Computed values

Task: estimate the GW (G₀W₀@PBE) result for lanthanum lutetium oxide (#156) (+0.75% [11-20] uniaxial strain) (remark: doubtful: the k-points may have missed a band edge, or a crossing of bands).
Answer: calculated VBM–CBM gap 4.7 eV
As measured, LaLuO3 (Pnma) has an optical gap of 5.6 eV (at an unstated temperature, on a single crystal).

Task: estimate the DFT (PBEsol) result for LuYO3 (P3m1) (+0.5% uniaxial strain along [11-20]).
Answer: strain energy per atom 0.069 meV/atom and σ (uniaxial, tension positive) 0.351 GPa

Q: What does mBJ give for AlTaO4 (Pbcn) (+1% biaxial strain in the (001) plane)?
A: The calculated minimum direct band gap is 4.755 eV.

Q: What does DFT (PBE) give for lanthanum silver oxysulfide (#129)?
A: The lattice constant a is 4.090 Å, the c is 9.102 Å, the density is 6.432 g/cm3 and the mean nearest-neighbor separation is 2.539 Å.
In the lab, it shows a = 4.05, c = 9.039 Å (X-ray diffraction) and a density of 6.3 g/cm³ (directly measured, not from X-ray cell, measured density).

Task: estimate the PET-OMat-S (machine-learned potential) result for TiMoRe$_{2}$ (#225).
Answer: volume 15 Å³/atom

Q: What does PET-OMat-S (machine-learned potential) give for a sheet of AlN (-1.6% biaxial strain in its plane)?
A: The lowest zone-centre optic mode frequency (negative when imaginary) is 358.7 cm⁻¹.

Q: What does DFT (PBE) give for Zr$_{3}$Si$_{3}$N$_{8}$ (#6) (remark: doubtful)?
A: The hole effective mass (harmonic mean over directions) is 1.565 m₀.

Task: estimate the r2SCAN meta-GGA result for WAl4 (Cm) (+1% uniaxial strain along [001]).
Answer: volume 16 Å³/atom

Task: estimate the DFT (PBE) result for InGa$_{2}$P$_{2}$As (#119).
Answer: calculated VBM–CBM gap 0.8 eV

Q: What does PET-OMat-S (machine-learned potential) give for NbVO5 (Cm) (at 16 GPa)?
A: The volume is 12 Å³/atom.

Q: What does DFT (PBEsol) give for GeZrO3 (Amm2)?
A: The effective mass of electrons is 0.54 m₀.

Task: estimate the PBE0@PBE result for ordered Ga$_{0.5}$Al$_{0.5}$N (#156).
Answer: calculated minimum direct band gap 4.643 eV

Task: estimate the DFT (PBEsol) result for GaInAl2O6 (P-3m1).
Answer: formation enthalpy -2.4 eV per atom

Task: estimate the SevenNet-0 (machine-learned potential) result for Cd2Bi (P63/mmc) (at 1.5 GPa).
Answer: volume 26 Å³/atom

Q: What does r2SCAN0 give for ZrGeSiO$_{6}$ (#3)?
A: The calculated VBM–CBM gap is 7.2 eV.

Q: What does DFT (PBEsol) give for SrFeCO$_{2}$ (#123) (-4.5% [001] uniaxial strain)?
A: The calculated VBM–CBM gap is 0.0 eV.

Q: What does DFT (PBEsol) give for InSb (P4/mmm)?
A: The density is 7.407 g/cm3, the mean nearest-neighbor separation is 3.274 Å, the lattice constant a is 3.274 Å, the c is 4.947 Å and the average In-site bond length (14 nearest neighbors) is 3.533 Å.
In the lab, InSb (cubic, F-43m) shows a density of 5.74 g/cm³ (at the melting point).

Task: estimate the DFT (PBEsol) result for Co3AlSnS2 (R-3m).
Answer: formation enthalpy -0.5 eV per atom

Q: What does DFT (PBE) give for Ga$_{3}$Al$_{3}$NP$_{5}$ (#25) (remark: doubtful)?
A: The effective mass of electrons is 0.24 m₀.

Task: estimate the PET-OMat-S (machine-learned potential) result for ZrTa$_{2}$IrCo$_{8}$ (#8).
Answer: G$_{VRH}$ 112.8 GPa and Hill Young's modulus E$_{H}$ 287.2 GPa

Q: What does DFT (PBEsol) give for KNb4O5F (P4/mmm) (+3.6% shear strain between [100] and [001])?
A: The N(E) within ~0.4 eV of E$_{F}$ is 0.238 states/eV per atom, the strain energy per atom is 2.914 meV/atom and the shear stress σ$_{s}$ is 1.998 GPa.

Task: estimate the DFT (PBEsol) result for TiMo (#221) (remark: doubtful: it includes the strain energy of another functional's geometry).
Answer: formation enthalpy 0.0 eV per atom

Q: What does DFT (PBEsol) give for Fe$_{2}$Ni (#164) (biaxial ε$_{∥}$ = -0.75%, (10-10) plane)?
A: The N(E) within ~0.2 eV of E$_{F}$ is 1.323 states/eV per atom, the Fermi velocity averaged over the Fermi surface is 2.573 10⁵ m/s, the largest single-site spin moment (m$_{max}$) is 2.387 μ_B, the strain energy per atom is 1.385 meV/atom and the avg. in-plane stress (+ = tension) is -2.312 GPa.

Q: What does r2SCAN meta-GGA give for InGaO$_{3}$ (#194) (biaxial ε$_{∥}$ = -1.6%, (0001) plane)?
A: The hole effective mass (harmonic mean over directions) is 1.774 m₀, the strain energy per atom is 6.391 meV/atom and the avg. in-plane stress (+ = tension) is -5.753 GPa.

Q: What does DFT (PBE) give for Ba2ZrTiO6 (P4/mmm) (-1.2% uniaxial strain along [110])?
A: The strain energy per atom is 1.622 meV/atom and the σ (uniaxial, tension positive) is -2.970 GPa.

Q: What does MACE-MPA-0 (machine-learned potential) give for TaTiWC3 (Imm2) (remark: without LO-TO splitting)?
A: The highest Γ-point phonon frequency is 638 cm⁻¹.

Task: estimate the PBE+U result for RbSrMnO$_{3}$ (#64).
Answer: magnetic moment 0.7 Bohr magnetons per atom

Q: What does DFT (PBE) give for AuCuIn (#63) (ε$_{biax}$ = +2% in the (001) plane, all other strains zero)?
A: The N(E) within ~0.2 eV of E$_{F}$ is 0.284 states/eV per atom, the strain energy per atom is 7.134 meV/atom and the avg. in-plane stress (+ = tension) is 3.339 GPa.

Task: estimate the DFT-LDA result for Ge$_{2}$Ga$_{2}$O$_{5}$ (#164).
Answer: effective mass of electrons 1.01 m₀

Task: estimate the PET-OMAD-S (machine-learned potential) result for Ag$_{2}$Ge$_{2}$O$_{3}$ (#166) (P = 4.5 GPa).
Answer: lowest zone-centre optic mode frequency (negative when imaginary) -150.0 cm⁻¹

Q: What does PET-OMAD-S (machine-learned potential) give for HfSiC$_{2}$ (#160)?
A: The K$_{0}$ is 166 GPa.

Task: estimate the DFT (PBEsol) result for YSc3AlN5 (Cm).
Answer: volume 11 Å³/atom